First-principles data

- NiAs-type SnCu: r2SCAN meta-GGA volume 18.6 Å³/atom [experimental value: volume 19.33 Å³/atom (diffraction)]
- Rb2Zn2OSeS (Cm): DFT-LDA volume 21.6 Å³/atom
- SrAgO2 (P4/mmm), under uniaxial strain of -0.8% in the [001] direction: r2SCAN meta-GGA volume 14.7 Å³/atom
- ordered Ag3Ta0.5Nb0.5S4 (P-4m2): PET-MAD-S 1.6 (machine-learned potential) volume 28.3 Å³/atom
- LuAg2 (I4/mmm): HSE06 hybrid DFT volume 20.6 Å³/atom
- LaRhP (I41md), under uniaxial strain of -0.8% in the [110] direction: r2SCAN meta-GGA volume 20.5 Å³/atom
- In7P2As3Sb2 (R3m): GFN1-xTB (tight binding) volume 29.2 Å³/atom
- BeTe (P42/mnm), at 4 GPa: PET-OMat-S (machine-learned potential) volume 22.3 Å³/atom
- NaRb2TlF6 (R-3), biaxial ε∥ = -2.25%, (0001) plane: r2SCAN meta-GGA volume 16.6 Å³/atom
- NiAs-type barium monoxide: rigid-ion Morse (force field) volume 20.9 Å³/atom
- VMnAl (I4mm): DFT (PBEsol) volume 12.5 Å³/atom
- V2Pt3Ir3 (P-6m2): r2SCAN+SOC volume 14.2 Å³/atom
- SrBiAsO6 (P312), biaxial ε∥ = -2.4%, (0001) plane: r2SCAN meta-GGA volume 13.9 Å³/atom
- ordered Hf0.5Ti0.5Ge2 (Amm2), biaxial ε∥ = -1.2%, (001) plane: HISS+SOC volume 16.4 Å³/atom
- NbSn3S2Se6 (P3m1): rVV10 (remark: doubtful: it relaxed to a cell whose proportions differ from the given one's by over 8%) volume 24.4 Å³/atom
- ScAl2CNO (R-3m), under uniaxial strain of -1.5% in the [11-20] direction: r2SCAN meta-GGA volume 11.0 Å³/atom
- Ba3SrTa2Se9 (P-3m1): DFT (PBEsol) volume 30.3 Å³/atom
- Ti3Sn (Pm-3m): SevenNet-l3i5 (machine-learned potential) volume 18.1 Å³/atom
- PdPt2Te3Se3 (R3): rVV10 volume 23.8 Å³/atom
- Ga2AlP2As (Imm2), biaxial ε∥ = +3%, (010) plane: r2SCAN meta-GGA volume 22.1 Å³/atom
- Ti4WCo3 (P4/mmm): vdW-DF3-opt2 volume 13.5 Å³/atom
- WTe2 (R3m): r2SCAN+rVV10 volume 25.9 Å³/atom
- TiVRu2Si4 (P4/mmm): HSE06 hybrid DFT volume 12.8 Å³/atom
- MoZn6 (Fm-3m): DFT (PBEsol) volume 15.6 Å³/atom
- CsZn4P3 (P4/mmm): r2SCAN meta-GGA volume 21.5 Å³/atom [experimental value: volume 21.56 Å³/atom (200 K, diffraction)]
- ordered Mg0.25Cd0.75Se (R3m): PET-OMAD-S (machine-learned potential) volume 27.6 Å³/atom
- ordered Mg0.5Cd0.25Zn0.25S (P-42m): DFT-LDA volume 21.5 Å³/atom
- PbZn3TeSSe2 (Cm): HSE06 hybrid DFT volume 26.2 Å³/atom
- Sc3Ag2Zn (P4/mmm): HSE06 hybrid DFT volume 19.8 Å³/atom
- CaYCuZn (F-43m): HSEsol volume 22.0 Å³/atom
- TaTi3 (I4/mmm): TM volume 17.4 Å³/atom
- tetradymite-type Sb2SeTe2, pressurized to 4 GPa: MACE-MPA-0+D3(BJ) (machine-learned potential) volume 27.4 Å³/atom [experimental value: Sb2SeTe2 (R-3m) at ambient pressure: volume 30.32 Å³/atom (302 K, diffraction)]